β-AlCaNaF<sub>6</sub> was studied in r2SCAN, where its volume equals 12.9 Å³/atom. Experimentally, it has a volume of 12.95 Å³/atom (diffraction).

YbP2O4Cl (Pmmm) was studied in r2SCAN (remark: the magnetic order is undecided), where its net magnetic moment equals 0.10 μB/atom.

Within r2SCAN, SnPtTh (P6<sub>3</sub>mc) is found to have a calculated band gap of 0.00 eV.

Tl3Bi2Mn2Cl13 (P1) was studied in r2SCAN, where its volume equals 30.7 Å³/atom.

Within r2SCAN+rVV10, NbLiN<sub>2</sub> (R-3m) is found to have a formation energy of -1.05 eV/atom.

Tc<sub>2</sub>TaHf (Fm-3m) was studied in r2SCAN, where its bulk modulus equals 233 GPa.

ZrThO<sub>4</sub> (P2<sub>1</sub>/m) was studied in HSE06, where its calculated least direct gap equals 5.05 eV and its density equals 8.62 g/cm³.

Within r2SCAN, Sr3Fe2O7 (I4/mmm) is found to have a shear modulus of 81 GPa and a Young's modulus of 203 GPa.

Within r2SCAN, LiSrAlAs2 (I-4m2) is found to have a density of 4.18 g/cm³, an energy above competing phases of 12 meV/atom and a cohesive energy of 3.54 eV/atom.

TlKI<sub>2</sub> (I4<sub>1</sub>/amd) was studied in HSE06, where its calculated band gap equals 3.57 eV.

Rb3Mn4F12 (Pmmm) was studied in r2SCAN, where its density equals 4.12 g/cm³, its energy above competing phases equals 10 meV/atom, its cohesive energy equals 4.33 eV/atom and its states at Fermi level equals 0.14 per eV per atom.

Within r2SCAN+rVV10, Sr3I4 (P63/mmc) is found to have a formation energy of -1.53 eV/atom.

Within r2SCAN+U, TiCuTlF<sub>7</sub> (P2<sub>1</sub>) is found to have a net magnetic moment of 0.00 μB/atom.

Within r2SCAN+U, Cr<sub>2</sub>NiGeO<sub>6</sub> (R3) is found to have a shear modulus of 118 GPa and a Young's modulus of 302 GPa.

Within r2SCAN, ScKCl<sub>3</sub> (Pnma) is found to have a volume of 25.9 Å³/atom.

GdIr2Ge2 (P4/nmm) was studied in r2SCAN, where its shear modulus equals 54 GPa and its Young's modulus equals 146 GPa.